First-principles data

formula, symmetry, system, expt., method, remark, result
wurtzite SiC, -, (0001)-plane biaxial strain: +3%, "unstrained SiC (3C, F-43m): smallest direct gap = 5.8 eV (X5v-X1c critical point transition, assigned with band calculation, reflectivity)", GW (G0W0 from PBE), -, calculated min. direct gap 4.516 eV
tetragonal ordered Mg0.5Zn0.5O, P-4m2, "(001) biaxial strain, ε_∥ = -3%, ε_⊥ = 0", "Mg0.5Zn0.5O (alloy, P63mc): band gap = 4.5 eV (film)", PBEsol, -, calculated min. direct gap 2.191 eV
monoclinic ordered Mg0.5Zn0.5SiN2, Pc, -1.2% [010] uniaxial strain, -, PBEsol, -, d_max from N to its first coordination shell 1.766 Å; mean transverse strain ε_trans 0.310 %
Fe5Pt3, Im-3m, -, -, EAM (force field), -, bulk modulus K 258 GPa
CrFeBSb, Pmn21, -, -, PET-OMat-S (machine-learned potential), without LO-TO splitting, highest-frequency Γ mode without LO–TO splitting 614 cm^-1
rhombohedral NbTaCN, R3m, -, -, PET-MAD-S 1.6 (machine-learned potential), -, average volume per atom 11.1 Å3/atom
monoclinic IrRuSi2, P21, -, -, MACE-MPA-0 (machine-learned potential), without LO-TO splitting, highest-frequency Γ mode without LO–TO splitting 370 cm^-1
tetragonal TiBaO3, P4mm, (001)-plane biaxial strain: -1%, unstrained TiBaO3 (P4mm): volume = 12.86 Å³/atom (diffraction), PBE, -, average volume per atom 13.4 Å3/atom
orthorhombic Nb2HfPb3O9, Cmmm, (001)-plane biaxial strain: +1.2%, -, PBEsol, -, average volume per atom 13.6 Å3/atom
zincblende Si0.5Ge0.5, -, -, "Si0.5Ge0.5 (diamond-type random alloy, Fd-3m): highest zone-centre phonon = 490 cm⁻¹ (film, 300 K, Raman scattering)", SevenNet-0 (machine-learned potential), without LO-TO splitting, highest-frequency Γ mode without LO–TO splitting 331 cm^-1
monoclinic PdPt3Ge2Si2, Pm, -, -, MACE-MPA-0 (machine-learned potential), -, bulk modulus K 158 GPa
wurtzite InP, P63mc, -, "InP (F-43m): Poisson's ratio = 0.36, microindentation hardness = 4.3 GPa (300 K), longitudinal speed of sound = 5.13 km/s, transverse speed of sound = 3.08 km/s", PBEsol, -, elastic stiffness coefficient c33 130.0 GPa; elastic stiffness coefficient c44 26.46 GPa; Poisson's ratio (Hill) 0.293; Vickers hardness (empirical model) 4.822 GPa; polycrystalline longitudinal elastic wave velocity v_l 4.785 km/s; isotropic aggregate V_S 2.587 km/s
rhombohedral In, R-3m, -, In (I4/mmm): volume = 25.49 Å³/atom (diffraction), vdW-DF2, -, average volume per atom 33.9 Å3/atom
gamma′-Ni3Ti, -, -, -, EAM (force field), -, minimum optical phonon frequency ω_min at the Γ point (imaginary modes negative) 172.7 cm^-1
Sb4S3Se3, P21/m, -, "Sb4S3Se3 (alloy, Pnma): band gap = 1.33 eV (nanostructure, optical absorption)", HSE06, -, calculated min. direct gap 1.541 eV
trigonal GeTi3O8, P312, -3% [0001] uniaxial strain, -, r2SCAN, -, minimum optical phonon frequency ω_min at the Γ point (imaginary modes negative) -63.21 cm^-1